Simulation summary

At the DFT-r2SCAN level, Mn3ZnC (Pm-3m) shows a logarithmic derivative of the magnetic moment with respect to volume of 0.75 and an inverse volume compressibility of 119 GPa.
At the DFT-r2SCAN level, Sc5CuIn4 (P4/mmm) shows a logarithmic derivative of the magnetic moment with respect to volume of 0.17 and an inverse volume compressibility of 74.9 GPa.
At the DFT-r2SCAN level, Pt9Co2Cr (P4/mmm) shows a logarithmic derivative of the magnetic moment with respect to volume of 0.70 and an inverse volume compressibility of 239 GPa.
According to DFT-r2SCAN, PtCo5S8 (F-43m) has a logarithmic derivative of the magnetic moment with respect to volume of 2.98 and an inverse volume compressibility of 121 GPa.
At the DFT-r2SCAN level, AgMgGd (P-62m) shows a logarithmic derivative of the magnetic moment with respect to volume of 0.05 and an inverse volume compressibility of 58.6 GPa.
At the DFT-r2SCAN level, Co6ErGe6 (P6/mmm) (remark: 4f moments left out) shows a logarithmic derivative of the magnetic moment with respect to volume of 9.12 and an inverse volume compressibility of 145 GPa.
At the DFT-r2SCAN level, SnAl2Ca8 (Immm) shows a logarithmic derivative of the magnetic moment with respect to volume of -0.13 and an inverse volume compressibility of 29.7 GPa.
At the DFT-r2SCAN level, ZnY3N (Cmcm) shows a logarithmic derivative of the magnetic moment with respect to volume of 0.14 and an inverse volume compressibility of 79.9 GPa.
At the DFT-r2SCAN level, CoW2P3 (C2/m) shows a logarithmic derivative of the magnetic moment with respect to volume of 8.98 and an inverse volume compressibility of 200 GPa.
At the DFT-r2SCAN level, FeLa3Sr (Pm-3m) shows a logarithmic derivative of the magnetic moment with respect to volume of 1.68 and an inverse volume compressibility of 20.7 GPa.
According to DFT-r2SCAN, CoNdAsO (P4/nmm) (remark: 4f moments left out) has a logarithmic derivative of the magnetic moment with respect to volume of 0.53 and an inverse volume compressibility of 101 GPa. In experiments on CoNdAsO (P4/nmm), the bulk modulus is 111.2 GPa (powder, 300 K, synchrotron XRD in a diamond anvil cell to 23.6 GPa).
At the DFT-r2SCAN level, Mn3Si (I4/mmm) shows a logarithmic derivative of the magnetic moment with respect to volume of 1.13 and an inverse volume compressibility of 150 GPa.
At the DFT-r2SCAN level, Ga3Pd2Ce (P6/mmm) shows a logarithmic derivative of the magnetic moment with respect to volume of 1.10 and an inverse volume compressibility of 111 GPa.
According to DFT-r2SCAN, AlPd4Mn (Cmmm) has a logarithmic derivative of the magnetic moment with respect to volume of 0.22 and an inverse volume compressibility of 161 GPa.
At the DFT-r2SCAN level, Ga4Ni5La2 (Fmmm) shows a logarithmic derivative of the magnetic moment with respect to volume of 6.91 and an inverse volume compressibility of 103 GPa.
According to DFT-r2SCAN, ZnZr2Sc3 (P4/mmm) has a logarithmic derivative of the magnetic moment with respect to volume of 7.45 and an inverse volume compressibility of 71.4 GPa.